Simulation summary

According to DFT-PBEsol, Sn2FeLiO6 [R3, No. 146] (spins parallel) has a largest spin moment on one atom of 3.950 μB.
At the r²SCAN+rVV10 level, alpha-nickel molybdate (+1.6% biaxial strain in the (100) plane) shows a largest spin moment on one atom of 1.662 μB, an energy relative to the unstrained cell of 4.273 meV/atom and a mean in-plane stress, positive in tension of 3.539 GPa. Experimentally, unstrained NiMoO4 (C2/m) has an ordered moment of 1.62 μB (for Ni, 1.5 K, neutron powder diffraction).
At the M06-SX level, IrBaK2O4 [I-4m2, No. 119] (+2% biaxial strain in the (001) plane) shows a largest spin moment on one atom of 1.844 μB.
According to rev-vdW-DF2, TlMoOCl4 [C2, No. 5] (+3% uniaxial strain along [001], other dimensions held) has a largest spin moment on one atom of 0.775 μB, an energy relative to the unstrained cell of 1.917 meV/atom and a uniaxial stress, positive in tension of 1.079 GPa.
According to GAM, Sr3NiO4 [R-3c] (on the lattice of Ba3NiO4) has a largest spin moment on one atom of 1.297 μB.
At the rev-vdW-DF2+SOC level, NiCoCl6 [P-31m, No. 162] shows a largest spin moment on one atom of 0.734 μB and a largest orbital moment on one atom, in size of 0.058 μB.
According to LAK, H4CuO2F2 [C2/m, No. 12] has a largest spin moment on one atom of 0.786 μB and a median energy of the optical transitions of 13.84 eV. In the lab, H4CuO2F2 (C2/m) shows an ordered moment of 0.8 μB (for Cu, neutron diffraction).
According to B1WC, Cs2MnF6 [P-3m1] (-2% biaxial strain in the (0001) plane) has a largest spin moment on one atom of 2.810 μB.